DFT (r2SCAN) gives V₈Pd (I4/mmm, #139) a V/N of 13 Å3/atom.
DFT (PBEsol) predicts that Li₂Sc₂Se₃Te (C2, #5) has a V/N of 27 Å3/atom.
DFT (r2SCAN) gives Hf₂NbGa (P4/mmm, #123) a V/N of 19 Å3/atom.
GFN1-xTB (tight binding) gives Al₃P₂As (C222, #21) (at 3 GPa) a V/N of 21 Å3/atom.
DFT (r2SCAN) predicts that Y₂SiAlC (P4/mmm, #123) has a V/N of 19 Å3/atom.
DFT (r2SCAN) predicts that Sc₃GaAlN₅ (R3m, #160) has a V/N of 13 Å3/atom.
rVV10 gives TiO2 (R3m) a V/N of 12 Å3/atom. Experiment gives TiO2 (P42/mnm) a volume of 10.38 Å³/atom (diffraction).
DFT (r2SCAN) predicts that AgNiSn (P4₂/mmc, #131) has a V/N of 18 Å3/atom.
DFT (r2SCAN) gives Pb₄SSe₂Te (P4/mmm, #123) a V/N of 30 Å3/atom.
DFT (PBEsol) predicts that Na₂CdZn₃AlGaO₈ (P1, #1) has a V/N of 13 Å3/atom.
DFT (r2SCAN) predicts that Cd₂SeTe (R3m, #160) (-1% uniaxial strain along [0001]) has a V/N of 32 Å3/atom.
DFT (PBEsol) predicts that MgCd₂SSe₂ (P3m1, #156) has a V/N of 21 Å3/atom.
r2SCAN+D3(BJ) predicts that YLuTa₂O₈ (C2, #5) has a V/N of 12 Å3/atom.
r2SCAN+D3(BJ)-ATM gives BaSiTeO₆ (P-6c2, #188) a V/N of 14 Å3/atom.
DFT (PBEsol) predicts that Rb₃AuCl₂ (Immm, #71) has a V/N of 37 Å3/atom.
DFT (r2SCAN) gives NbRhSn (F-43m) (-0.75% uniaxial strain along [111]) a V/N of 20 Å3/atom. As measured, unstrained NbRhSn (F-43m) has a volume of 19.21 Å³/atom (diffraction).
PET-OMAD-S (machine-learned potential) predicts that YAg₂ (I4/mmm, #139) has a V/N of 20 Å3/atom.
WC predicts that VMn3 (Pm-3m) has a V/N of 11 Å3/atom.
DFT (PBEsol) predicts that RhPtZnSn (Pmmm, #47) has a V/N of 15 Å3/atom.
Stillinger-Weber (force field) predicts that CdHg₂Te₃ (Cmc2₁, #36) has a V/N of 34 Å3/atom.
TM gives CsCN (Pmmn, #59) a V/N of 30 Å3/atom.
rVV10 predicts that GaCl (Cmcm) (+0.8% uniaxial strain along [001]) has a V/N of 26 Å3/atom.
DFT (r2SCAN) predicts that RbScO₂ (P4/nmm, #129) has a V/N of 18 Å3/atom. Measurements on RbScO2 (P63/mmc) find a volume of 14.63 Å³/atom (diffraction).
DFT (PBEsol) gives SnPbGe3Si3 (Pm) (+1.6% biaxial strain in the (001) plane) a V/N of 26 Å3/atom.